DFT-PBEsol predicts that the (11-20) face of Zn₂SSe [#160] (5.8 Å film) has a surface energy of 0.49 J/m2.
AM05 predicts that the (110) surface of Li3Ag [Fm-3m] (9.1 Å film) has a surface energy of 0.71 J/m2.
SCAN predicts that a neutral Ag-on-Ga antisite (Ag_Ga) in tetragonal GaAgS₂ (32-atom cell) (remark: doubtful: the moment doesn't fit the electron count, so bands are partly filled on this k-mesh) has a net spin moment of the cell of 1.338 μB and a largest spin moment on one atom of 0.137 μB.
PBE+D3(BJ) predicts that a neutral Se-on-Au antisite (Se_Au) (2-fold site) in beta-AuSe [#12] (36-atom cell) has a mean outward shift of the defect site's first shell of neighbours of 0.146 Å and a largest shift of a host atom of 0.156 Å.
DFT-HSE06 predicts that Mg₄SiGe₃N₈ [#1] has a theoretical band gap of 4.31 eV.
RPBE gives the (11-20) face of 2H-SiGe (3.9 Å film, hydrogen-capped) a theoretical smallest direct gap of 3.334 eV.
Experiment gives BiTeCl (P63mc) a band gap of 0.77 eV (an absorption edge that doping may raise slightly, at 5 K, by infrared transmission, on thin flakes). DFT-r2SCAN predicts that BiTeCl [P63mc] (under +4.5% of biaxial strain in the (0001) plane (on the ordered crystal's own axes)) has a theoretical widest gap near the Fermi level of 1.129 eV and a theoretical gap between filled and empty levels of 1.129 eV.
PBE+D3(BJ) predicts that the (11-20) surface of GaAlP2 [P3m1] (9.6 Å film) has an ionization energy of 5.60 eV.
r2SCAN+D3(BJ) gives the (100) face of ZrHfO₄ [#59] (8.9 Å film) an electron affinity of 1.77 eV.
DFT-r2SCAN predicts that a neutral Zr vacancy (V_Zr) (site 1 of 2) in SnZr₃Ba₄O₁₂ [#123] (40-atom cell, from the pure elements) has a defect formation energy of 17.79 eV.
DFT-PBEsol predicts that a neutral Ga-on-Au antisite (next to 8 Ga) in Au4Ga7Al [Amm2] (24-atom cell, from the pure elements) has a defect formation energy of 0.79 eV.
DFT-r2SCAN gives Nb at the Mo position (Nb_Mo) (next to 4 Mo and 4 W) in Mo₂W [#12] (1 in 24) (remark: doubtful: it includes the strain energy of another functional's geometry) a substitution energy of -0.35 eV.
DFT-PBEsol gives Ga at the Zn position (Ga_Zn) (site 3 of 4) in ZnS [#160] (1 in 16) a substitution energy of 1.58 eV.
DFT-PBE predicts that ScSbGa₂YN₅ [#44] (remark: doubtful: it includes the strain energy of another functional's geometry) has an energy of formation of -0.47 eV/atom.
DFT-r2SCAN gives Bi at the Ge position (Bi_Ge) (site 1 of 2) in SnGeSiN₄ [#6] (1 in 4) a theoretical widest gap near the Fermi level of 0.490 eV and a theoretical gap between filled and empty levels of 0.000 eV.
In the lab, LiC (Immm) shows a bulk modulus of 39 GPa (powder, synchrotron XRD in a diamond anvil cell). DFT-PBE predicts that LiC [#71] has a bulk modulus of 42 GPa.